CdZnTe2 (Cm)
functional: SevenNet-0+D3(BJ) (machine-learned potential)
formation energy from the elements: -0.4 eV/atom

InGa2Al3Sb6 (C2)
functional: r²SCAN
remark: doubtful: it includes the strain energy of another functional's geometry
formation energy from the elements: -0.2 eV/atom

SnPb2Mg3Se6 (C2/m)
functional: GGA-PBEsol
remark: doubtful: it includes the strain energy of another functional's geometry
formation energy from the elements: -0.8 eV/atom

BaNi2As2 (C2/m)
functional: PET-OMat-S (machine-learned potential)
formation energy from the elements: -0.6 eV/atom

AuInSn (R-3m)
functional: SevenNet-l3i5 (machine-learned potential)
formation energy from the elements: -0.2 eV/atom

ordered Na0.5Li0.5NbO3 (R3)
functional: MACE-MPA-0+D3(BJ) (machine-learned potential)
formation energy from the elements: -2.6 eV/atom

ordered Ta0.5Nb0.5P2 (Cm)
functional: GGA-PBEsol
formation energy from the elements: -0.8 eV/atom

PtAgCu3 (R3m)
functional: GGA-PBE
formation energy from the elements: 0.0 eV/atom

Ga3AsP2O12 (C2)
functional: MACE-MPA-0 (machine-learned potential)
formation energy from the elements: -2.1 eV/atom

scandium oxide (R-3c)
functional: DFT-LDA
formation energy from the elements: -4.1 eV/atom
expt.: Sc2O3 (Ia-3): formation enthalpy -3.956 eV/atom (298 K, Kubaschewski thermochemical tables)

Mg16ScAl12 (I-43m)
functional: SCAN
remark: doubtful: it includes the strain energy of another functional's geometry
formation energy from the elements: -0.1 eV/atom

Hf2ZrTi2S10 (C2)
functional: rev-vdW-DF2
remark: doubtful: it includes the strain energy of another functional's geometry
formation energy from the elements: -1.7 eV/atom